First-principles data

1. π-GeS [P213]: r2SCAN+rVV10 energy of formation -0.3 eV per atom [experiment: GeS (Pnma): formation enthalpy = -69 kJ/mol (298 K)]
2. SrB2S4 [P4/nbm]: DFT-r2SCAN volume 20 Å³ per atom [experiment: SrB2S4 (R-3): volume = 21.93 Å³/atom (diffraction)]
3. KNaBaO2 [P21/m]: r2SCAN+rVV10 net moment 0.0 μB per atom
4. Cu3LuO6 [C2/m]: DFT-r2SCAN electronic permittivity by r2SCAN 13.73
5. Ag2Al6AsP3S4 [Pmc21]: DFT-HSE06 complexity factor of the holes in HSE06 1.8, hole mass in HSE06, in the lightest direction 0.27 mₑ, hole mass in HSE06, in the heaviest direction 3.45 mₑ, least vertical distance from the holes' band to the next, near its edge, in HSE06 0.06 eV, assured complexity factor of the holes in HSE06 1.8, assured density-of-states mass of the holes in HSE06 0.97 mₑ
6. Hf15PdO32 [P1], (-311) facet: DFT-r2SCAN surface energy 1.3 J/m²
7. CdLa2As2P2 [C222]: DFT-r2SCAN volume 25 Å³ per atom
8. Ca4EuO(BO3)3 [Cm]: DFT-r2SCAN bulk modulus 105 GPa
9. Pd5Ni [P4/mmm]: DFT-r2SCAN density 11.44 g/cm³, energy above competing phases 2 meV/atom, cohesive energy 4.21 eV/atom, states at Fermi level 1.12 per eV per atom
10. Ca15Ti15Ru2O48 [P1], (010) surface: DFT-r2SCAN surface energy 1.1 J/m²
11. GaBe2GeSiN5 [C2221]: DFT-r2SCAN shear modulus 153 GPa, Young's modulus 372 GPa
12. Ru4SrCsAs4 [Cmmm], (010) facet: DFT-r2SCAN surface energy 0.5 J/m²
13. Al3MoZr2 [P63/mmc], compare: mixture: LDA against the same mixture relaxed again energy in LDA above the mixture of its competing phases 62 meV per atom
14. Pd17La3Sr4 [P-43m]: DFT-r2SCAN energy of formation -0.7 eV per atom
15. Co3Be2Si [P-3m1]: DFT-r2SCAN root-mean-square Fermi velocity 6.36 10⁵ m/s, plasma frequency along a 5.38 eV, plasma frequency along b 5.38 eV, plasma frequency along c 5.15 eV
16. Al8TaTi3 [Imm2]: DFT-r2SCAN spin polarisation of the current, negative for the minority spin 0.00 %, lowest plasma frequency of any direction 2.90 eV, highest plasma frequency of any direction 3.74 eV, resistivity times mean free path 19.6 10⁻¹⁶ Ω m², resistivity times mean free path, along the best axis 15.7 10⁻¹⁶ Ω m², resistivity times mean free path, along the worst axis 28.1 10⁻¹⁶ Ω m²